Calculated properties

Crystal; Space group; Case; Theory; Remark; Result; measured
Cs2AgAs; Cmcm; -; DFT-HSE06; -; theoretical min. direct gap 1.670 eV; -
WPtRu; P4/nmm; -; PET-OMat-S (machine-learned potential); without LO-TO splitting; highest Γ-point phonon frequency 249 1/cm; -
MgHgSe2; R3m; -; DFT-r2SCAN; -; E_form -0.85 eV atom⁻¹; -
half-Heusler ScPdSb; F-43m; +1.5% biaxial strain in the (001) plane; DFT-r2SCAN; -; "D_calc 6.986 g/cm3; mean NN distance 2.763 angstrom; shortest bond length from Sc to its first coordination sphere 2.763 angstrom; d_max from Sc to its first coordination shell 2.763 angstrom; out-of-plane strain ε⊥ for the (001) orientation -1.466 %"; -
ordered MgS0.4Se0.2Te0.4; R3m; -; DFT-HSE06; -; "theoretical min. direct gap 2.388 eV; hole conductivity effective mass (directional harmonic mean) 0.507 m_0"; -
ordered Cs0.5Rb0.5LiMgO2; Cm; -; DFT-HSE06; -; theoretical energy gap 4.83 eV; -
GdNbO4; I41/amd; -; DFT-PBEsol; -; theoretical energy gap 3.58 eV; GdNbO4 (monoclinic fergusonite, C2/c): band gap = 4.93 eV (powder, UV-vis diffuse reflectance)
KHF2; R-3m; -; WC; -; volume 16.9 Å³/atom; KHF2 (I4/mcm): volume = 13.68 Å³/atom (diffraction)
AgBC4P4; P-43m; -; PET-OMAD-S (machine-learned potential); -; E_form 1.13 eV atom⁻¹; -
NbTiCN; R3m; at 7.5 GPa; DFT-HSE06; without LO-TO splitting; highest Γ-point phonon frequency 705 1/cm; -
MgZrTiO5; Cmc21; at 4 GPa; PET-OMat-S+D3(BJ) (machine-learned potential); -; volume 12.2 Å³/atom; -
ordered Ga0.25Al0.75Sb0.25As0.75; R3m; -3.6% uniaxial strain along [1-100]; DFT-HSE06; -; theoretical energy gap 0.62 eV; -